Calculated properties

[r2SCAN with spin–orbit coupling] Na₄P₄O₁₂·4H₂O (space group No. 2), mobile electrons: maximum power factor divided by relaxation time at 300 K = 3.1 ×10¹⁰ W/(m K² s), maximum power factor divided by relaxation time at 600 K = 8.6 ×10¹⁰ W/(m K² s), maximum power factor divided by relaxation time at 900 K = 15 ×10¹⁰ W/(m K² s)
[r2SCAN+U] MoO₅P (space group No. 9), at 600 K: lattice thermal conductivity along the a axis within a single 100 nm grain = 2.8 W/(m K), lattice thermal conductivity κ_L of an individual 100 nm crystallite along the b axis = 1.5 W/(m K), lattice contribution to the thermal conductivity along c within one grain of size 100 nm = 2.5 W/(m K)
[r²SCAN] 57R-CSi (remark: without LO-TO splitting): highest Γ-point phonon frequency = 971 cm-1 [observed: CSi (3-layer polytype, F-43m): highest zone-centre phonon 795 cm⁻¹ (Raman)]
[r2SCAN with spin–orbit coupling] yttrium copper sulfide (YCuS₂) (space group No. 19), valence-band holes (remark: The undoped crystal's own electrons and holes change the coefficient by 10 μV/K or more up to 10¹⁸ per cm³ at 900 K, and the second set's often at heavier doping and lower temperature too. Those values hang on the gap, and on giving electrons and holes the same relaxation time. r2SCAN usually makes a gap too narrow. HSE06 gives these bands a gap of 2.10 eV): maximum power factor divided by relaxation time at 300 K = 13 ×10¹⁰ W/(m K² s), maximum power factor divided by relaxation time at 600 K = 25 ×10¹⁰ W/(m K² s), maximum power factor divided by relaxation time at 900 K = 29 ×10¹⁰ W/(m K² s)